Computed values

rVV10 gives ordered SnSe1.75S0.25 (P3m1) an energy of formation of -0.3 eV/atom.
DFT (LDA) predicts that MgCdGa4O8 (F-43m) has an energy of formation of -2.2 eV/atom.
DFT (PBE) predicts that VMoN2 (P-3m1) has an energy of formation of -0.8 eV/atom.
MACE-MPA-0 (machine-learned potential) gives In4GaAs3Sb2 (Cm) an energy of formation of -0.2 eV/atom.
DFT (r2SCAN) predicts that WAsBr (Pm) (remark: doubtful: it includes the strain energy of another functional's geometry) has an energy of formation of 0.0 eV/atom.
revPBE gives Li2TaNbO6 (R3) an energy of formation of -2.6 eV/atom.
DFT (PBEsol) gives Rb2Cu2Ti2PN3 (Fmm2) an energy of formation of -0.6 eV/atom.
PBE+D3(BJ) predicts that Li2SO (P63mc) has an energy of formation of -1.2 eV/atom.
DFT (r2SCAN) gives Ac4O4Br3Cl (I4mm) an energy of formation of -3.4 eV/atom.
DFT (PBEsol) predicts that ordered Sn0.5Si0.5O2 (Pmmm) has an energy of formation of -2.1 eV/atom.
DFT (PBE) predicts that CaMoO4 (I41/amd) has an energy of formation of -2.6 eV/atom. When CaMoO4 (tetragonal, I41/a) is measured, the formation enthalpy is -1546 kJ/mol (298 K).
PET-OMat-S (machine-learned potential) predicts that MoReSe4 (C2/m) (remark: doubtful: it includes the strain energy of another functional's geometry) has an energy of formation of -0.4 eV/atom.
optB88-vdW predicts that 1T-HfS2 has an energy of formation of -1.8 eV/atom.
r²SCAN+D4 gives ordered InSe0.5S0.5 (R3m) an energy of formation of -0.7 eV/atom.
PBE+rVV10L gives RuS2 (Pnnm) (remark: doubtful: it includes the strain energy of another functional's geometry) an energy of formation of -0.6 eV/atom. As measured, RuS2 (Pa-3) has a formation enthalpy of -201 kJ/mol.
MACE-MPA-0 (machine-learned potential) predicts that TiCrH (Amm2) has an energy of formation of -0.1 eV/atom.
PBEsol+D3(BJ) predicts that Bi2Sb2Se3Te3 (Pm) (remark: doubtful: it includes the strain energy of another functional's geometry) has an energy of formation of -0.2 eV/atom.
MACE-MPA-0 (machine-learned potential) predicts that Ge3SnSi2N8 (Pm) has an energy of formation of -0.3 eV/atom.
DFT (PBE) gives Hf2Ga (I4/mcm) (remark: doubtful: it includes the strain energy of another functional's geometry) an energy of formation of -0.4 eV/atom.
DFT (LDA) gives Zr3Si3N8 (Pm) (remark: doubtful: it includes the strain energy of another functional's geometry) an energy of formation of -1.5 eV/atom.
DFT (LDA) predicts that Y6GaB2Pb (P4/mmm) has an energy of formation of -0.4 eV/atom.
DFT (PBE) predicts that NiAuSn2 (P-3m1) has an energy of formation of -0.2 eV/atom.
rSCAN gives MnP-type PtGe (Pnma) (remark: doubtful: it includes the strain energy of another functional's geometry) an energy of formation of -0.5 eV/atom. In experiments on PtGe (Pnma), the formation enthalpy is -90.79 kJ/mol (direct synthesis calorimetry).
PET-MAD-S 1.6 (machine-learned potential) gives TaNb3As4P4 (Cm) an energy of formation of -0.7 eV/atom.